PBEsol predicts that cubic BaTiO3 (Pm-3m) has a volume per atom of 12.5 Å³/atom. In the lab, it shows a volume of 12.87 Å³/atom (diffraction). PBE0 predicts that cubic elpasolite MnKCs2F6 (remark: in the listed cell's axes, as a mean over any domains of the calculated I4/mmm structure) has a C11 of 62.9 GPa, a C12 of 19.2 GPa, a C13 of 19.2 GPa, a C33 of 62.9 GPa, a C44 of 14.2 GPa and a C66 of 14.2 GPa. r2SCAN gives H-form P4O10 a calculated energy band gap of 6.57 eV. As measured, P4O10 (amorphous) has an optical gap of 8.6 eV (UV absorption edge). optB88-vdW gives rutile MnF2 (No. 136) (remark: without LO-TO splitting) a maximum zone-center phonon frequency (no LO-TO splitting) of 454 cm-1. Experimentally, it has a highest zone-centre phonon of 476 cm⁻¹ (rutile, single crystal, 298 K, B2g, highest Raman-active mode; infrared modes not listed, Raman scattering). BEEF-vdW gives CuH (No. 186) a bulk modulus B of 94 GPa. Experiment gives CuH (P63mc) a bulk modulus of 72.5 GPa (298 K, DAC XRD compression). G0W0 from HSE06 predicts that demicheleite-(Cl) (BiSCl) (lattice parameters and atomic positions from r2SCAN+rVV10) has a calculated energy band gap of 2.98 eV. Measurements on it find a band gap of 1.89 eV (experimental value quoted from Springer Materials). HSE06 predicts that Bi2Cs3I6Cl3 (No. 164) has a calculated energy band gap of 2.83 eV. Measurements on it find a band gap of 2.07 eV. RPBE gives Ca4PrO10B3 (No. 8) a heat of formation of -2.81 eV/atom. revPBE predicts that ErPdBi (F-43m) has a bulk modulus B of 76 GPa. optB88-vdW predicts that BaKB5O9 (No. 14) has a volume per atom of 12.3 Å³/atom. In the lab, it shows a volume of 12.29 Å³/atom (296 K, diffraction). PET-MAD (a learned potential that was trained on r2SCAN), at its own relaxed structure and not DFT's gives AgHf (No. 129) a heat of formation of -0.11 eV/atom. HSEsol gives NaLiHSiB3O8 (P21/c) an aggregate shear modulus of 38.0 GPa, an isotropic Young's modulus of 93.3 GPa, an effective isotropic Poisson ratio of 0.227, a C11 of 121 GPa, a C12 of 26.6 GPa and a C13 of 9.8 GPa. B3LYP predicts that pyrite-type RuS2 has a calculated minimum direct band gap of 2.88 eV. As measured, it has a smallest direct gap of 1.85 eV. RPBE predicts that Cd3As2 (No. 142) has a heat of formation of -0.11 eV/atom. When Cd3As2 (I41/acd) is measured, the formation enthalpy is -42 kJ/mol (tetragonal). revTPSS gives Ti2AlC MAX phase (P63/mmc) a bulk modulus B of 146 GPa. As measured, Ti2AlC (P63/mmc) has a bulk modulus of 144 GPa (polycrystal, ultrasonic speeds of sound). PBEsol predicts that Cs2TeI6 (No. 225) has a unit cell dimension a of 11.605 Å. When Cs2TeI6 (Fm-3m) is measured, a = 11.7 Å (K2PtCl6 type, X-ray powder diffraction). vdW-DF3-opt2 predicts that hcp Sc (P63/mmc) has a net magnetization of 0.00 μB per atom. PBEsol predicts that AgTaO3 (R3c) has a volume per atom of 12.0 Å³/atom. As measured, AgTaO3 (R3c) has a volume of 12.10 Å³/atom (diffraction). revPBE+D3 predicts that Al2Y (No. 227) has an aggregate shear modulus of 71.9 GPa, an isotropic Young's modulus of 170 GPa, an effective isotropic Poisson ratio of 0.179, a C11 of 196 GPa, a C12 of 34.3 GPa and a C13 of 34.3 GPa. As measured, Al2Y (Fd-3m) has a C11 of 171 GPa. r2SCAN0 predicts that Ba2B10O17 (No. 2) has a calculated energy band gap of 8.77 eV. AM05 gives YbB6 (No. 221) a volume per atom of 9.8 Å³/atom. rev-vdW-DF2 predicts that calcite CaCO3 has a heat of formation of -2.40 eV/atom. Experiment gives it a formation enthalpy of -1206.9 kJ/mol (limestone (calcite), 298.15 K). r2SCAN gives MoF5 (C2/m) a heat of formation of -2.70 eV/atom. Experiment gives it a formation enthalpy of -1387 kJ/mol (alkaline hydrolysis calorimetry). LDA+U predicts that rock-salt SmTe (Fm-3m) (4f electrons in the valence) has a unit cell dimension a of 6.420 Å. Experiment gives SmTe (Fm-3m) a = 6.594 Å (cubic).